Simulation summary

Crystal & Space group & System & Theory & Remark & Result & experimental value \\
\hline
GeV5C5Sn & Pmm2 & - & r2SCAN & - & reflectance at 589 nm 35.59 %; refractive index at 589 nm 2.868; extinction coefficient at 589 nm 1.689; refractive index at 193 nm 1.261; extinction coefficient at 193 nm 2.168 & - \\
rhombohedral Sc2SiSe & R-3m & uniaxial [11-20] strain of -1.5% & r2SCAN & - & density of states within about 0.2 eV of the Fermi level 0.195 states/eV per atom; mean Fermi velocity 5.393 10⁵ m/s; energy relative to the unstrained cell 1.536 meV/atom; uniaxial stress, positive in tension -1.495 GPa & - \\
TiTa2Ge6 & C222 & +0.8% uniaxial strain along [001] & r2SCAN & - & lattice constant a 4.929 Å; lattice constant b 8.558 Å; lattice constant c 6.820 Å; density 9.762 g/cm³; mean distance to the nearest neighbour 2.671 Å; shortest distance from Ge to its first shell of neighbours 2.662 Å & - \\
rhombohedral Zn3Cd4S2Se5 & R3m & - & PBEsol & - & energy of formation -0.4 eV/atom & - \\
rhombohedral GaInSSe & R3m & -0.8% biaxial strain parallel to (0001) & HSE06+D3 & - & volume 26 Å³/atom & - \\
monoclinic Ga2Ru8TaZr5 & P2/m & +2.4% biaxial strain parallel to (100) & r2SCAN+SOC & - & density of states within about 0.4 eV of the Fermi level 0.302 states/eV per atom & - \\
BaCu2P2 & P4/nmm & - & r2SCAN & doubtful & density of states within about 0.2 eV of the Fermi level 0.388 states/eV per atom & - \\
rhombohedral FePbC2O6 & R-3m & - & LDA+U & - & largest spin moment on one atom 3.609 μB & - \\
KNbO3 & Amm2 & at 7.5 GPa & vdW-DF2 & doubtful & hole mass (harmonic mean over directions) 1.532 m_e & - \\
AuInGeSe4 & I-4 & - & r2SCAN & - & theoretical band gap 0.9 eV & - \\
wolframite-type magnesium tungsten oxide & P2/c & +0.5% biaxial strain parallel to (001) & PBEsol & - & volume 11 Å³/atom & unstrained MgWO4 (P2/c): volume 11.00 Å³/atom (diffraction) \\
cubic BiY2Te & Fd-3m & - & SevenNet-0 (machine-learned potential) & - & bulk modulus 56 GPa & - \\